Computed values

We ran r²SCAN on In2Ga3As4Sb (Cm) (remark: without LO-TO splitting) and found that its highest zone-center phonon is 252 cm-1.
We ran GGA-PBEsol on IrAlF$_{6}$ (R$\bar{3}$) (remark: without LO-TO splitting) and found that its highest zone-center phonon is 658 cm-1.
We ran GGA-PBEsol on In2S (P-3m1) (remark: without LO-TO splitting) and found that its highest zone-center phonon is 136 cm-1.
We ran HSE on NiAu$_{2}$CuSn$_{2}$ (Immm) (remark: without LO-TO splitting) and found that its highest zone-center phonon is 188 cm-1.
We ran HSE06+D3(BJ) on 3R-niobium(IV) sulfide ((0001)-plane biaxial strain: +0.5%) (remark: without LO-TO splitting) and found that its highest zone-center phonon is 411 cm-1. Experiment gives unstrained NbS2 (3-layer polytype, R3m) a highest zone-centre phonon of 450 cm⁻¹ (Raman spectroscopy).
We ran SevenNet-0 (machine-learned potential) on Ga$_{4}$Al$_{3}$PAs$_{6}$ (R3m) (ε_[0001] = +3%, uniaxial) (remark: without LO-TO splitting) and found that its highest zone-center phonon is 354 cm-1.
When K$_{3}$Ag$_{3}$Sb$_{2}$ (R$\bar{3}$m) is calculated with GGA-PBEsol (remark: without LO-TO splitting), the highest zone-center phonon is 206 cm-1.
We ran GGA-PBEsol on B19′ NiTi (remark: without LO-TO splitting) and found that its highest zone-center phonon is 253 cm-1.